Computed values

Compound	Symmetry	Case	Method	Remark	Electron affinity [eV]	observed
BiSb3O2S4	-	sheet	GGA-PBEsol	doubtful	3.7	-
wurtzite AlP(10-10) slab	P63mc	16.7 Å thick	GGA-PBE	-	3.9	-
AlSb	F-43m	(110) surface, 8.8 Å film	GGA-PBE	-	4.1	electron affinity 3.6 eV ((110) face, photoelectric threshold minus the band gap)
CdZnS2	-	thin (11-20)-oriented layer, slab thickness of about 8 Å, indexed in the ordered cell, S atoms nearest the surface replaced with O	GGA-PBEsol	-	4.1	-
WMoSe4	Pmma	2D sheet, 2 layers thick	vdW-DF-cx	-	4.0	-
rutile-type ZrO2(001) slab	-	6.5 Å thick	GGA-PBEsol	-	2.5	ZrO2 (phase not stated): electron affinity 2.4 eV
tetragonal SnO	-	2D sheet, 1-layer	optB88-vdW	-	2.3	SnO (P4/nmm): electron affinity 3.8 eV (printed film about 4 nm thick, UPS)
CsSrBr3(100) slab	Pnma	12.6 Å thick	PBE+D4	-	2.5	-
Pt2SSe2Te	P3m1	2D sheet, 1-layer	PBE+D3(BJ)	doubtful	4.9	-
BaHCl(100) slab	P4/nmm	6.6 Å thick	rSCAN	-	1.1	-
rock-salt SnTe	Fm-3m	(001) surface, 9.6 Å film	GGA-PBE	-	3.9	SnTe (Fm-3m): electron affinity 4.2 eV (8e+20 carriers per cm³, from Al-Al2O3-SnTe junction, tunnelling)
HfSiC2(11-20) slab	P3m1	8.4 Å thick	PW91	-	2.6	-
wurtzite MgSe	P63mc	(11-20) surface, 8.4 Å film	PBEsol+D3	-	3.4	-
Pb5SeTe4(11-20) slab	R-3m	4.5 Å thick	r²SCAN+rVV10	-	3.5	-
Li4AuCuSb2(11-20) slab	R3m	4.5 Å thick	LDA	-	2.9	-
SiO2(110) slab	I-4	12.5 Å thick	GGA-PBE	-	4.4	SiO2 (amorphous): electron affinity 0.9 eV (298 K)
MoSSe	Cm	2D sheet, 1-layer	r²SCAN+rVV10	-	4.2	-
HfSe2	-	substitutional titanium impurity at the hafnium site in a sheet, 1 in every 12 substituted	GGA-PBEsol	-	5.1	-
Hg2MgS2Se	I-4m2	(100) surface, 8.4 Å film	PW91	-	4.6	-
MoSeTe	Pmn21	sheet, 2 layers	r²SCAN	doubtful	5.0	-
beta-H2NiO2	-	2D sheet, 3 layers thick	HSE	-	1.1	-
corundum-type In2O3(0001) slab	-	9.7 Å thick	r²SCAN+D4	-	4.6	In2O3 (Ia-3): electron affinity 4.5 eV
In2PSb(11-20) slab	P3m1	4.4 Å thick	HSE	-	3.4	-
CuPt-ordered InGaP2(11-20) slab	R3m	7.9 Å thick	HSE06@PBE	-	3.9	-
Ga2TeSe	P3m1	2D sheet, 2 layers thick	PBEsol+D3(BJ)	doubtful	3.8	-
NaMgF3	Pnma	(001) surface, 10.7 Å film	r²SCAN	-	1.6	-
InGaNAs	P3m1	(11-20) surface, 5.6 Å film	GGA-PBEsol	-	4.7	-
LiScTe2(11-20) slab	R3m	6.9 Å thick	HSE	-	3.8	-
Sb4TeS5	-	2D sheet	LDA	doubtful	4.5	-
NaSb(001) slab	P21/c	16.7 Å thick	GGA-PBE	-	2.8	-
WS2	-	substitutional selenium impurity at the sulfur site in a sheet, 1 in every 24 substituted	vdW-DF-cx	doubtful	3.9	-
Si2GeSn(11-20) slab	R3m	8.1 Å slab, dangling bonds saturated with H	GGA-PBE	-	3.5	-